## Ba3Ta4O12 (Im-3m, #229)
r2SCAN meta-GGA results
net spin moment: 0.0 Bohr magnetons per atom

## Sc2ZrAg (Fm-3m)
r2SCAN meta-GGA results
V/N: 22 Å^3/atom

## Li2ZnSnS4 (Pc, #7), (010) facet
HSE06, as a correction to r²SCAN+rVV10 results
ionization energy of the lowest-energy surface (HSE06): 6.93 eV
depth of the HSE06 conduction band minimum below the vacuum level: 3.54 eV

## Hf3Co2Si3 (Cmcm, #63)
r2SCAN meta-GGA results
elongation of the equilibrium morphology: 1.05
flatness of the Wulff polyhedron: 1.151
percentage area of the main crystallographic form in the equilibrium habit: 18 %
surface energy weighted by Wulff facet area fractions: 2.24 J/m²
formation energy of a 5-nanometer particle: -0.552 eV atom⁻¹
equilibrium crystal shape (ECS) sphericity Ψ: 0.95

## MnRhGe (Pnma, #62)
r2SCAN meta-GGA results
r.m.s. velocity on the Fermi surface: 4.60 10⁵ m/s
a-axis plasma energy ħω_p: 3.08 eV
plasma frequency along the b axis: 3.09 eV
plasma frequency for light polarized along c: 3.06 eV

## MgAs2 (I4122, #98), Zr incorporated on the As sublattice (Zr(As))
r²SCAN, against HSE06's band edges results
donor level below the CBM: 0.73 eV
acceptor ionisation energy (EA − EV): 0.76 eV
depth of the deepest CTL from the closest band edge: 0.73 eV
defect-related photoluminescence (PL) peak energy: 0.59 eV
classical barrier for nonradiative carrier capture: 0.47 eV

## AgInSnS4 (Imma)
r²SCAN+rVV10 results
V/N: 22 Å^3/atom

## Rb2V3O8 (P4bm, #100)
r²SCAN+U results
bulk modulus B0: 42 GPa

## trizirconium tetranitride (Zr3N4) (Pnma, #62), Na at an interstitial site (Na(i))
the study of a defect (r²SCAN, against HSE06's band edges) results
E_f(defect) at EF = (EV + EC)/2 for the most favorable chemical potentials: 2.79 eV
ΔEf of the interstitial (EF at mid-gap, μ of the pure element): 1.89 eV

## wurtz-stannite Ag2CdGeS4
HSE06 hybrid DFT results
calculated direct gap Eg^dir: 1.75 eV
bandgap calculated with spin–orbit coupling (SOC): 1.75 eV
experimental value: Ag2CdGeS4 (Pna21): band gap 2.32 eV (UV/vis/NIR diffuse reflectance)

## cesium strontium iodide (CsSrI3) (Cmcm, #63)
r²SCAN+U ΔSCF, scaled to measurement results
predicted lowest Ce³⁺ 4f → 5d excitation energy: 3.19 eV

## Pt5Ge (C2/m), interstitial N
r2SCAN meta-GGA results
binding energy Eb of one inserted N atom: -2.10 eV
effective volume of one added nitrogen atom: 11.0 Å3
net cell magnetic moment change ΔM for one added N atom: 0.00 μ_B

## Sc2Mn3Si (P63/mmc, #194)
r2SCAN meta-GGA results
surface energy for the energetically favored orientation and termination: 1.34 J/m²

## Ag4As2O5 (Pnna, #52)
HSE06 hybrid DFT results
calculated direct gap Eg^dir: 3.44 eV
volumetric mass density: 5.70 g/cm3
E_hull (compound itself excluded from the hull): 135 meV per atom

## HgAl2S2 (R-3m, #166)
HSE06 hybrid DFT results
calculated E_gap: 1.1 eV

## CuCd2AlTe4 (Pmn21)
HSE06+D3 results
calculated E_gap: 2.0 eV